First-principles data

rVV10 run on 1T-PtSe2 (P-3m1) finished: bulk modulus = 54 GPa
PBE+D3(BJ) run on In3GaP4 (P-43m) finished: bulk modulus = 70 GPa
PET-OMat-S (machine-learned potential) run on Mn2CoNi5 (Pmmm) finished: bulk modulus = 169 GPa
PET-MAD-S 1.6 (machine-learned potential) run on BGaAlSb3 (P3m1) finished: bulk modulus = 60 GPa
SevenNet-l3i5+D3(BJ) (machine-learned potential) run on La5AlO9 (R3) finished: bulk modulus = 101 GPa
SevenNet-l3i5 (machine-learned potential) run on Ga2CO (P3m1) finished: bulk modulus = 134 GPa
PET-OMat-S (machine-learned potential) run on Nb3TiN4 (P-6m2) finished: bulk modulus = 298 GPa
MACE-MPA-0 (machine-learned potential) run on Mg2CdZnS4 (Cm) finished: bulk modulus = 57 GPa
r2SCAN meta-GGA run on TaNbCN (Pmm2) finished: bulk modulus = 313 GPa
MACE-MPA-0 (machine-learned potential) run on SrMn2O4 (C2/c) finished: bulk modulus = 84 GPa
DFT (PBEsol) run on YIr5 (P6/mmm) finished: bulk modulus = 260 GPa
PET-OMat-S (machine-learned potential) run on RuPtGeSi (P2_1) finished: bulk modulus = 190 GPa
PET-OMat-S (machine-learned potential) run on Cr2Pt2SnSb (R3m) (remark: not the ground state) finished: bulk modulus = 114 GPa
PET-MAD-S 1.6 (machine-learned potential) run on HfScW2Mo2 (Imm2) finished: bulk modulus = 164 GPa
MACE-MPA-0 (machine-learned potential) run on Ba2InTaO6 (P4/mmm) finished: bulk modulus = 136 GPa
DFT-LDA run on rock-salt CrN (Fm-3m) (remark: not the ground state; doubtful) finished: bulk modulus = 327 GPa; vs measured: bulk modulus = 257 GPa (powder, 300 K, synchrotron X-ray diffraction in a large-volume press)
SevenNet-l3i5 (machine-learned potential) run on SnSi3C2Ge2 (Cm) (remark: doubtful: it relaxed to a cell whose proportions differ from the given one's by over 8%) finished: bulk modulus = 101 GPa
DFT (PBE) run on KAgSiF6 (F-43m) finished: bulk modulus = 39 GPa
PET-OMAD-S (machine-learned potential) run on h-WO3 (P6/mmm) finished: bulk modulus = 177 GPa; vs measured: WO3 (P21/c): bulk modulus = 27 GPa
GFN1-xTB (tight binding) run on Al4P2AsSb (Cm) finished: bulk modulus = 67 GPa
MACE-MPA-0 (machine-learned potential) run on BaSnHf2O6 (P4/mmm) finished: bulk modulus = 167 GPa
DFT (PBE) run on defect chalcopyrite ZnGa2Se4 (I-4) finished: bulk modulus = 37 GPa; vs measured: ZnGa2Se4 (defect stannite, I-42m): bulk modulus = 47 GPa (powder, 300 K, high-pressure X-ray diffraction)
DFT (PBEsol) run on B2 RuTi finished: bulk modulus = 234 GPa
GFN1-xTB (tight binding) run on Mo3HfS8 (P-6m2) (remark: doubtful: it relaxed to a cell whose proportions differ from the given one's by over 8%) finished: bulk modulus = 52 GPa